DFT results

Compound & Space group & System & measured & Method & Remark & Highest-frequency Γ mode without LO–TO splitting [cm⁻¹] \\
\hline
ordered Hg$_{0.25}$Cd$_{0.75}$O & Pmmm & - & - & BEEF-vdW & without LO-TO splitting & 369 \\
monoclinic HfZrTiS₆ & Cm & ε = +2.4% along [010], all other strain components zero & - & PET-OMAD-S+D3(BJ) (machine-learned potential) & without LO-TO splitting & 349 \\
ScNi$_5$ & Cmmm & - & - & HSE & doubtful; without LO-TO splitting & 270 \\
TaNb$_2$WP$_4$ & Pmm2 & - & - & GGA-PBEsol & without LO-TO splitting & 414 \\
ordered GaAs$_{0.6}$Sb$_{0.4}$ & I-4m2 & - & - & GGA-PBEsol & without LO-TO splitting & 255 \\
MoPtAl$_2$ & P4/mmm & - & - & SevenNet-l3i5 (machine-learned potential) & without LO-TO splitting & 288 \\
Y2CuGa & Fm-3m & - & - & r²SCAN & without LO-TO splitting & 163 \\
Nb$_5$Ir & Cmmm & constrained to the V$_5$Ir lattice & - & SevenNet-l3i5 (machine-learned potential) & without LO-TO splitting & 315 \\
BaSrHgP$_2$ & Cmc2$_1$ & - & - & HSE & without LO-TO splitting & 255 \\
Pt$_3$O$_8$ & R-3 & - & - & r²SCAN & without LO-TO splitting & 684 \\
InAlGe2 & P4/mmm & on the lattice of InAlSn2 & - & r²SCAN & without LO-TO splitting & 187 \\
ZrMo2O8 & Pmn21 & - & - & r²SCAN+D3(BJ)-ATM & without LO-TO splitting & 1018 \\
chalcopyrite CuGaSe2 & I-42d & +2.25% biaxial strain in the (110) plane, other dimensions held & unstrained CuGaSe2 (I-42d): highest zone-centre phonon 257 cm⁻¹ (polarised infrared reflectivity) & PET-OMat-S+D3(BJ) (machine-learned potential) & without LO-TO splitting & 229 \\
Ti$_3$Co & Immm & [100]–[001] shear strain: +1.5% & - & r²SCAN & without LO-TO splitting & 310 \\
Hg$_2$Te$_2$Se$_3$S & Cm & ε$_{biax}$ = +1.5% in the (001) plane, all other strains zero & - & r²SCAN+D3(BJ) & without LO-TO splitting & 305 \\
K2PF5 & I4mm & - & - & r²SCAN & without LO-TO splitting & 720 \\